First-principles data

titanium phosphide (Ti$_6$P) (space group P$\bar{3}$1m, No. 162) by PET-OMAD-S (machine-learned potential) -> elastic stiffness coefficient c$_{44}$ 50.15 GPa, Poisson's ratio (Hill) 0.328, polycrystalline longitudinal elastic wave velocity v$_l$ 6.099 km s⁻¹, transverse elastic wave velocity in the polycrystal 3.088 km s⁻¹, θ$_D$ from elastic constants 399.6 K
MgCd5S2Te4 (space group P3m1), at 6 GPa by evGW0@PBEsol -> calculated smallest direct gap 1.009 eV
zinc-blende Si$_{0.5}$Ge$_{0.5}$, +2.25% uniaxial strain along [110] by GFN1-xTB (tight binding) -> strain-induced change in total energy 3.585 meV per atom, longitudinal stress in uniaxial tension (+) or compression (−) 2.214 GPa
intermetallic Zr$_6$WPt (space group I4/mmm, No. 139), at 1.5 GPa by r²SCAN -> volume strain ε$_V$ -1.254 %
CdI2-type vanadium(II) iodide (space group P$\bar{3}$m1, No. 164), +3% uniaxial strain along [1-100], other dimensions held by GAM -> calculated E$_g$ 0.82 eV
rubidium gold lithium selenide (Rb$_2$AuLiSe$_2$) (space group C2/m, No. 12) by PBEsol -> incompressibility 14 GPa
Cs5CuO2Te (space group P4/mmm), at 0.5 GPa by PBEsol -> lowest zone-centre optic mode frequency (negative when imaginary) 32.22 cm⁻¹
Ba2AuAs (space group R-3m) by PBEsol (remark: without LO-TO splitting) -> maximum zone-center phonon frequency (no LO-TO splitting) 122 cm⁻¹
GeScTe (space group P4/nmm, No. 129) by PBEsol -> lowest zone-centre optic mode frequency (negative when imaginary) 77.74 cm⁻¹, phonon-limited basal-plane resistivity at 300 K 20.74 μΩ-cm, c-axis resistivity due to electron-phonon scattering at 300 K 51.56 μΩ-cm, electron-phonon coupling constant λ 0.617, mean free path l$_e$ of conduction electrons at 300 K 5.282 nm
Zn2GeO4 (space group Pbam) by r2SCAN+rVV10 -> volume per atom 9.7 Å³ per atom [observed: Zn2GeO4 (R-3): volume 13.41 Å³/atom (diffraction)]
potassium hexafluoroiridate(V) (KIrF$_6$) (space group R$\bar{3}$m, No. 166) by PBEsol+SOC -> net magnetic moment μ 0.12 μB per atom
Cs4Au3Ag (space group Pmm2) by rev-vdW-DF2 (remark: doubtful: it includes the strain energy of another functional's geometry) -> ΔE$_f$ -0.25 eV/atom
InNbRbTe$_4$Tl (space group I222, No. 23) by PBEsol -> volume per atom 35.6 Å³ per atom
MgNSSc (space group P4/mmm, No. 123) by r²SCAN (remark: doubtful: two programs disagree under PBEsol) -> average high-frequency dielectric constant 7.880, direction-averaged n(0) 2.807
delafossite CuO$_2$Sc (space group R$\bar{3}$m, No. 166), +1% biaxial strain in the (11-20) plane by PBEsol -> calculated smallest direct gap 2.178 eV [observed: unstrained CuO2Sc (3-layer polytype, R-3m): optical gap 3.88 eV (powder, UV-vis absorption spectra)]
ordered Hf$_{0.5}$Zr$_{0.5}$Ta$_{0.5}$Nb$_{2.5}$S$_6$ (space group P1, No. 1) by GFN1-xTB (tight binding) -> volume per atom 20.3 Å³ per atom
ordered Cd$_{0.25}$Hg$_{0.75}$Se$_{0.25}$Te$_{0.75}$ (space group R3m, No. 160) by r²SCAN -> lattice parameter a 9.144 Å, lattice parameter c 11.23 Å, crystal density 7.205 g/cm3, mean nearest-neighbour (NN) spacing 2.749 Å
OTe$_5$W$_3$ (space group Cm, No. 8) by rVV10 -> volume per atom 25.0 Å³ per atom
CrTaF6 (space group Fm-3m) by r2SCAN+rVV10 -> volume per atom 17.4 Å³ per atom
intermetallic ZrAuGaSn (space group P$\bar{1}$, No. 2) by MS-PBEl -> volume per atom 19.1 Å³ per atom
lanthanum nickel tin germanide (LaNiSn$_2$Ge) (space group I4mm, No. 107) by WC -> volume per atom 21.7 Å³ per atom
ordered Ga$_{0.5}$In$_{0.5}$S (space group R$\bar{3}$m, No. 166) by MACE-MPA-0 (machine-learned potential) -> lowest zone-centre optic mode frequency (negative when imaginary) -62.87 cm⁻¹
intermetallic ZrAg$_5$ (space group P$\bar{6}$2m, No. 189) by SOGGA11 -> ΔE$_f$ 0.00 eV/atom
AlAsIn$_2$Sb$_2$ (space group P3m1, No. 156), +1% biaxial strain in the (0001) plane by LC-ωPBE -> calculated E$_g$ 4.57 eV
intermetallic NbRuRhAl (space group P4mm, No. 99) by r²SCAN -> ρλ perpendicular to the c-axis 10.39 10⁻¹⁶ Ω m², out-of-plane (c-axis) ρλ product 12.28 10⁻¹⁶ Ω m²
intermetallic Ta$_2$W$_4$Nb (space group R$\bar{3}$m, No. 166) by PBEsol -> ΔE$_f$ -0.08 eV/atom
MoCoPt2 (space group Cmcm) by HISS -> calculated E$_g$ 0.00 eV
strontium beryllium arsenide (Sr$_2$BeAs$_2$) (space group Cmc2$_1$, No. 36) by vdW-DF3-opt1 -> ΔE$_f$ -0.95 eV/atom
cesium potassium sodium arsenide (CsKNaAs) (space group P$\bar{3}$m1, No. 164) by HSE06 -> lowest zone-centre optic mode frequency (negative when imaginary) 34.10 cm⁻¹
cesium thallium chloride (Cs$_4$TlCl$_5$) (space group I4, No. 79), +2.4% uniaxial strain along [100], other dimensions held by SevenNet-l3i5+D3(BJ) (machine-learned potential) -> strain-induced change in total energy 1.872 meV per atom, longitudinal stress in uniaxial tension (+) or compression (−) 0.598 GPa
calcium chromate(VI) (CaCrO$_4$) (space group I4$_1$/amd, No. 141), at 2.5 GPa by PBEsol -> lattice parameter a 7.142 Å, lattice parameter c 6.180 Å, crystal density 3.288 g/cm3, mean nearest-neighbour (NN) spacing 1.757 Å, shortest Cr–neighbor distance in the first coordination shell 1.641 Å, largest Cr–ligand distance in the first coordination shell 1.641 Å [observed: CaCrO4 (chromatite, I41/amd) at ambient pressure: a = 7.242, c = 6.29 Å, density 3.142 g/cm³ (X-ray density from cell)]
barium copper arsenide (BaCuAs$_2$) (space group R$\bar{3}$m, No. 166), on the lattice of BaRhAs2 by optB88-vdW -> density of states within about 0.2 eV of the Fermi energy 0.600 states/eV per atom, ⟨v$_F$⟩ 4.897 10⁵ m/s